Simulation summary

At the PBE level, SnSiO4 (C2) shows a lattice parameter a of 9.143 Å, a b lattice parameter of 5.272 Å, a unit-cell parameter c of 9.175 Å, a theoretical density of 3.167 g/cm^3, an average nearest-neighbor distance of 1.768 Å and a cell angle beta (conventional cell) of 91.70 deg. According to PBEsol, Sc2InGaO6 (P-6m2) has an effective mass of electrons of 0.40 mₑ. According to PET-OMat-S (machine-learned potential), GaAlN2 (P3m1) (-1.5% uniaxial strain along [0001]) has a lowest optical-branch frequency at the BZ center (negative for an imaginary mode) of 184.1 cm^-1. At the r²SCAN level, Al2PBr (R3m) shows a theoretical minimum vertical band gap of 1.068 eV. At the PBEsol level, cubic BTO (Pm-3m) (at 3 GPa) shows a theoretical minimum vertical band gap of 1.898 eV. When BaTiO3 (Pm-3m) at ambient pressure is measured, the band gap is 3.41 eV (thermal gap from high-temperature equilibrium conductivity (above 600 C), conductivity minimum vs PO2). According to PBEsol, RuCu2 (Fm-3m) has a cell volume per atom of 14.9 Å³/atom. According to PBEsol, Ti2TaVSi4 (Pmmm) (+0.75% uniaxial strain along [010]) has a D(E) averaged from about 0.2 eV below to about 0.2 eV above EF of 0.535 states/eV per atom, a strain energy Es of 0.427 meV per atom and a uniaxial stress σ (positive in tension) of 1.099 GPa. At the revTPSS level, Sn6C5Ge (P3m1) (at 2 GPa) shows a theoretical VBM–CBM gap of 0.00 eV. At the PBE+D3(BJ) level, TiSSe (P63mc) shows a theoretical VBM–CBM gap of 0.00 eV. At the CHGNet 0.3.0 (machine-learned potential) level, rock-salt zinc(II) oxide shows a cell volume per atom of 10.2 Å³/atom. Experiment gives ZnO (P63mc) a volume of 11.90 Å³/atom (298 K, diffraction). At the PBEsol level, GeSi7 (P-43m) (-2.25% biaxial strain in the (001) plane) (remark: doubtful: the gap is so narrow that the bands may be crossed or inverted) shows a theoretical minimum vertical band gap of 0.096 eV. At the LDA level, Pb2AlTaO6 (P4/mmm) shows a cell volume per atom of 11.9 Å³/atom. According to GFN1-xTB (tight binding), SiGe9 (Imm2) has a cell volume per atom of 24.1 Å³/atom. At the PBE+D3(BJ) level, indium monosulfide (P-6m2) shows a hole effective mass (harmonic mean over directions) of 0.249 mₑ, a GH of 16.55 GPa, an E_Hill of 41.82 GPa, an elastic stiffness coefficient c11 of 74.20 GPa and an elastic stiffness coefficient c12 of 26.46 GPa. According to PBE, Fe3SSe2 (P-3m1) has a theoretical density of 6.619 g/cm^3, an average nearest-neighbor distance of 2.419 Å, a lattice parameter a of 3.601 Å and a unit-cell parameter c of 15.97 Å. At the PBE+D3(BJ) level, VReS3Te (P3m1) (on the lattice of MoReS3Te) shows a magnetic moment per atom of 0.12 μB/atom.